crystal; space group; system; experimental value; method; remark; result
CsLiS; No. 194; -; -; PET-OMAD-S+D3(BJ) (machine-learned potential); -; "Voigt–Reuss–Hill shear modulus 18.65 GPa; Young's modulus (Voigt–Reuss–Hill average) 45.69 GPa; second-order elastic constant C11 51.47 GPa; second-order elastic constant C12 9.62 GPa; second-order elastic constant C13 18.91 GPa; second-order elastic constant C33 52.78 GPa"
matlockite-type SrFCl; -; -; volume = 19.74 Å³/atom (diffraction); SevenNet-0 (machine-learned potential); -; volume per atom 20.4 A^3/atom
SrCaMn2O6; No. 225; -; -; DFT (PBE); not the ground state; largest atomic spin magnetic moment 2.474 μ_B
SrTi2SnS6; No. 123; -; -; MACE-MPA-0 (machine-learned potential); -; volume per atom 21.5 A^3/atom
NbMoN2; No. 164; -; -; PET-OMat-S (machine-learned potential); -; lowest ω_opt(Γ) (< 0 if imaginary) 160.7 cm⁻¹
Mg3Cd5O8; No. 6; -; -; SevenNet-0 (machine-learned potential); without LO-TO splitting; highest Γ-point phonon frequency 515 cm⁻¹
Be3ZnTe4; No. 160; -; -; PBEsol0; -; calculated VBM–CBM gap 2.99 eV
MgGeN2 (magnesium germanium nitride); No. 160; +1.5% isotropic strain within the (0001) plane; -; DFT (PBEsol); without LO-TO splitting; highest Γ-point phonon frequency 805 cm⁻¹
TaSe4; P4/mcc; -; -; PET-OMat-S (machine-learned potential); -; "Voigt–Reuss–Hill shear modulus 30.33 GPa; Young's modulus (Voigt–Reuss–Hill average) 75.22 GPa; second-order elastic constant C11 90.83 GPa; second-order elastic constant C12 35.00 GPa; second-order elastic constant C13 12.20 GPa; second-order elastic constant C33 134.8 GPa"
LuAl3O6; No. 146; +2.25% isotropic strain within the (11-20) plane; -; DFT (PBE); -; volume per atom 10.2 A^3/atom
ZrTiSe4; No. 11; -; -; DFT (PBEsol); -; average distance from the Se site to the atoms in its nearest-neighbour shell 2.671 Å
BaPbTi2O6; No. 38; -; -; DFT (PBEsol); doubtful; orientationally averaged effective hole mass (harmonic average) 0.919 m_e
Li3Cd; No. 225; ε = +1.5% along [111], all other strain components zero; -; DFT (PBEsol); -; "strain energy per atom 0.313 meV/atom; uniaxial stress (tension positive) 0.651 GPa"
PdPtSe2S2; -; sheet, +1.5% uniaxial strain along a shortest lattice vector; -; DFT (PBEsol); -; calculated VBM–CBM gap 1.14 eV
Y2Se3 (yttrium(III) selenide); No. 166; with the lattice vectors of Bi2Se3; -; DFT (LDA); -; lowest ω_opt(Γ) (< 0 if imaginary) 56.50 cm⁻¹
Sb2SeTe2; -; sheet, +0.8% biaxial strain in its plane; -; DFT (LDA); doubtful; EA 4.43 eV
W2MoS5Se; -; nanosheet; -; r²SCAN+rVV10; doubtful; EA 3.94 eV
Nb3VC4; No. 221; -; -; SevenNet-0 (machine-learned potential); -; volume per atom 11.0 A^3/atom
Ga4Al3PAs6; No. 160; at p = 1.5 GPa; -; PBE+D4; -; volume per atom 22.1 A^3/atom
Nb3VC3Si; No. 156; -2% axial strain in the [1-100] direction; -; DFT (r2SCAN); -; volume per atom 11.9 A^3/atom
ZrNbN2; P-1; -; -; rev-vdW-DF2; -; calculated VBM–CBM gap 0.00 eV
V3C2F; P-4m2; -; -; DFT (PBE); -; formation energy -0.57 eV/atom
CoPt2Al; R3m; -; -; EAM (force field); -; "Voigt–Reuss–Hill shear modulus 60.64 GPa; Young's modulus (Voigt–Reuss–Hill average) 165.2 GPa; second-order elastic constant C11 307.6 GPa; second-order elastic constant C12 171.3 GPa; second-order elastic constant C13 143.7 GPa; second-order elastic constant C33 270.7 GPa"
Cr2CoPb; No. 225; -; -; SevenNet-l3i5 (machine-learned potential); -; "polycrystalline longitudinal sound velocity 4.022 km s⁻¹; polycrystalline shear wave velocity 1.721 km s⁻¹; θ_D from elastic constants 233.5 K"